| Formula | Symmetry | Case | Theory | Remark | Result | measured |
|---|---|---|---|---|---|---|
| GaZr2Y | Cmcm | (010) surface, 10.3 Å film | rMS-RPBEl | - | electronic density of states near the Fermi level (within about 0.2 eV) 1.177 states/eV per atom | - |
| Mo3TaSe7Te | P3m1 | neutral Se-site vacancy (V_Se) (site 2 of 7), 36-atom cell | r²SCAN | - | electronic density of states near the Fermi level (within about 0.4 eV) 0.163 states/eV per atom | - |
| NaSrRu2O6 | Pmc21 | neutral Na vacancy, 40-atom cell | PBEsol+DMFT | - | largest lasting magnetic moment of any d shell in the paramagnetic regime 1.592 Bohr magnetons; maximum instantaneous local moment of a d shell 2.169 Bohr magnetons | - |
| SnSi4CGe4 | P1 | - | PBEsol | - | formation energy per atom 0.11 eV atom⁻¹ | - |
| ordered In0.625Ga0.375As0.5Sb0.5 | P1 | neutral As-site vacancy (V_As) (site 3 of 4), 32-atom cell, from the pure elements | r2SCAN+SOC | doubtful: it includes the strain energy of another functional's geometry | defect formation enthalpy ΔH_f 2.18 eV | - |
| Zn2Rh3Zr | P-3m1 | Hf atom occupying a Zr lattice site (Hf_Zr), 1 in 6 | HSE06 | doubtful: it includes the strain energy of another functional's geometry | substitution energy -0.19 eV | - |
| Au5In | P2/m | (110) surface, 5.7 Å film | WC | doubtful: it includes the strain energy of another functional's geometry | E_surf 1.22 J m-2 | - |
| Ni6InGaN | F-43m | - | MACE-MPA-0 (machine-learned potential) | - | cell volume per atom 11.7 Å³/atom | - |
| Cu4Zr3Ge2 | P31m | Pt atom occupying a Cu lattice site (Pt_Cu) (9-fold site), 1 in 12 | SevenNet-0 (machine-learned potential) | - | substitution energy -1.20 eV | - |
| V2OH2F2 | C2/c | - | r²SCAN | - | crystal density 3.434 g/cm^3; mean nearest-neighbour distance 1.843 angstrom; unit-cell edge length a 12.67 angstrom; lattice parameter b 4.744 angstrom; unit-cell parameter c 5.184 angstrom; β angle of the conventional unit cell 101.5 degrees | - |
| Cu3Au-type Ni3Mn | - | Zn atom occupying a Mn lattice site (Zn_Mn), 1 in 8 | PBEsol | - | substitution energy -0.23 eV | - |
| GdCo2Si2 | I4/mmm | neutral Co vacancy, 40-atom cell | r²SCAN | - | electronic density of states near the Fermi level (within about 0.4 eV) 0.495 states/eV per atom; net μ_spin per cell 0.000 Bohr magnetons; largest atomic spin magnetic moment 7.166 Bohr magnetons | - |
| CuNiYLa | Amm2 | (010) surface, 5.6 Å film | r²SCAN | - | E_surf 1.18 J m-2 | - |
| ordered Mg0.4Zn0.6Te | I-4m2 | (100) surface, 4.4 Å film | HSE12 | - | calculated minimum direct band gap 3.549 eV | - |
| Ga2Ni4La3 | C2/m | Cd atom occupying a Ga lattice site (Cd_Ga), 1 in 6 | LDA | doubtful: it includes the strain energy of another functional's geometry | substitution energy 1.07 eV | - |
| Ir2Fe | P2_1/m | neutral H in an interstitial position (H_i), 24-atom cell | HSE06 | - | electronic density of states near the Fermi level (within about 0.4 eV) 0.564 states/eV per atom; degree of spin polarisation around E_F -0.21 %; net μ_spin per cell 0.140 Bohr magnetons; largest atomic spin magnetic moment 3.456 Bohr magnetons | - |
| Sr2O5I | C2 | (100) surface, 13.6 Å film | MS0 | doubtful: it includes the strain energy of another functional's geometry | E_surf 0.95 J m-2 | - |
| Hf5MnFe4 | P4/mmm | - | MACE-MPA-0 (machine-learned potential) | - | formation energy per atom -0.30 eV atom⁻¹ | - |
| Nb4N5 | I4/m | - | r2SCAN+SOC | - | electronic density of states near the Fermi level (within about 0.4 eV) 0.223 states/eV per atom | - |
| Mg5Pd | P31m | Ni substituting for Pd, 1 in 12 | r2SCAN+rVV10 | - | electronic density of states near the Fermi level (within about 0.4 eV) 0.371 states/eV per atom | - |
| 4Hc-TaSe2 | - | Sn atom occupying a Ta lattice site (Sn_Ta) (site 1 of 2), 1 in 12 | BEEF-vdW | - | electronic density of states near the Fermi level (within about 0.4 eV) 0.645 states/eV per atom | - |
| Ruddlesden–Popper Ti3Sr4O10 | - | Ga atom occupying a Ti lattice site (Ga_Ti) (site 2 of 2), 16.7% Ga | PBEsol | doubtful: the moment doesn't fit the electron count, so bands are partly filled on this k-mesh | net μ_spin per cell 0.684 Bohr magnetons; largest atomic spin magnetic moment 0.074 Bohr magnetons | - |
| ordered MgIn0.5Ga0.5 | P4/mmm | neutral Ga-site vacancy (V_Ga), 32-atom cell | HISS | - | electronic density of states near the Fermi level (within about 0.4 eV) 0.346 states/eV per atom | - |
| AlPd3 | I4/mcm | (101) surface, 6.7 Å film | r²SCAN | - | electronic density of states near the Fermi level (within about 0.2 eV) 0.361 states/eV per atom | - |
| TiLaGe | P4/nmm | (100) surface, 4.1 Å film | HSE06 | - | electronic density of states near the Fermi level (within about 0.2 eV) 0.429 states/eV per atom; degree of spin polarisation around E_F -22.36 %; largest atomic spin magnetic moment 1.057 Bohr magnetons | - |
| LuLiTe2 | P-3m1 | (11-20) surface, 4.2 Å film | HSE06 | - | valence band maximum below the vacuum level 6.18 eV | - |
| Cs3ClBr2 | P-3m1 | (10-10) surface, 4.3 Å film | HISS | - | electron affinity χ 1.34 eV | - |
| AgHg2InS4 | I-42m | Al substituting for Hg, 1 in 8 | r²SCAN | - | unit-cell edge length a 5.907 angstrom; unit-cell parameter c 11.50 angstrom; mean dopant-site bond length (CN = 4) 2.288 angstrom; per-atom volume change ΔV/V_0 -0.944 % | - |
| PdRb2H4 | I4/mmm | - | AM05 | - | cell volume per atom 21.6 Å³/atom | PdRb2H4 (P42/mnm): volume 20.60 Å³/atom (diffraction) |
| Ni8Ti | I4/mmm | - | SevenNet-0 (machine-learned potential) | - | cell volume per atom 11.0 Å³/atom | - |
| Pd3IrSc2Si4 | C222 | Ag atom occupying a Pd lattice site (Ag_Pd) (4-fold site), 1 in 9 | PBEsol | - | electronic density of states near the Fermi level (within about 0.4 eV) 0.441 states/eV per atom | - |
| ZrB12 | Fm-3m | (001) surface, 3.7 Å film | HSE06 | doubtful: it includes the strain energy of another functional's geometry | E_surf 4.10 J m-2 | - |